First-principles data

| formula | space group | case | functional | mean atomic volume [Å³/atom] | experimental value |
|---|---|---|---|---|---|
| RbAgCdTe2 | I-4m2, tetragonal | - | mBEEF | 33.3 | - |
| ordered Ba0.5Ca0.5Te | R3m, rhombohedral | - | DFT (r2SCAN) | 38.0 | - |
| In4AlBi3Sb2 | C2, monoclinic | - | DFT (PBEsol) | 35.3 | - |
| Mg2ZrZn6 | P6/mmm | - | SevenNet-l3i5 (machine-learned potential) | 17.1 | - |
| TiTaC | P21/m | - | optB88-vdW | 13.5 | - |
| Nb5VSn2 | P-4m2, tetragonal | - | DFT (PBEsol) | 17.7 | - |
| Mo3C2 | R-3c | - | DFT (PBEsol) | 11.5 | - |
| Sb2SSe2 | C2/m, monoclinic | - | DFT-LDA | 24.7 | - |
| ordered AuAlSe1.5Te0.5 | C2, monoclinic | - | PET-OMAD-S (machine-learned potential) | 24.8 | - |
| TiSnS2Te2 | P3m1, trigonal | - | optPBE-vdW | 26.6 | - |
| ordered Cu2Sn0.5Si0.5S3 | Cm, monoclinic | -3.6% biaxial strain in the (001) plane | DFT (PBEsol) | 17.4 | - |
| Zn5S2Se3 | I-4m2 | - | PET-OMat-S (machine-learned potential) | 22.2 | - |
| ordered Zr0.75Ti0.25Si | Pm, monoclinic | - | MACE-MPA-0 (machine-learned potential) | 17.0 | - |
| Ga2Al3S8 | C2/m | - | DFT (r2SCAN) | 18.7 | - |
| AlTe | Fm-3m | - | PBEsol+D3(BJ) | 23.3 | - |
| AgB | P-3m1, trigonal | - | TM | 12.4 | - |
| BeZn4SeTe4 | R3m | - | PET-OMAD-S+D3(BJ) (machine-learned potential) | 24.8 | - |
| AgAlSTe | I212121, orthorhombic | - | DFT-LDA | 24.3 | - |
| LuCuOS | Cmme | - | DFT (r2SCAN) | 15.5 | - |
| half-Heusler ZrIrSb | - | - | DFT (r2SCAN) | 21.2 | - |
| LiNiTe2 | R-3m, rhombohedral | - | SevenNet-l3i5 (machine-learned potential) | 22.0 | - |
| SrPt3P | P4mm | - | DFT (PBEsol) | 17.9 | - |
| ordered Mg0.8Hg0.2O | I4/m, tetragonal | - | hybrid DFT (HSE06) | 10.4 | - |
| scheelite-type yttrium orthovanadate | - | - | r2SCAN+D3(BJ) | 11.7 | YVO4 (I41/amd): volume = 13.28 Å³/atom (diffraction) |
| ordered Hf0.75Ti0.25Sn2 | P422, tetragonal | - | r2SCAN+D3(BJ)-ATM | 24.8 | - |
| Zn3Al5 | Cmmm | - | hybrid DFT (HSE06) | 16.1 | - |
| IrGe2 | Pnnm, orthorhombic | - | DFT (PBEsol) | 16.9 | - |
| TiAgAl5 | P4/mmm, tetragonal | - | mBEEF | 16.7 | - |
| Ge4RuP4 | P1, triclinic | -3% biaxial strain in the (001) plane | PET-MAD-S 1.6 (machine-learned potential) | 17.6 | - |
| Ba10SbP7 | C2 | - | r2SCAN+rVV10 | 33.4 | - |
| Ga2C | P-3m1, trigonal | - | DFT (PBEsol) | 12.7 | - |
| ordered Sc0.625Al0.375N | P4mm, tetragonal | - | hybrid DFT (HSE06) | 10.3 | - |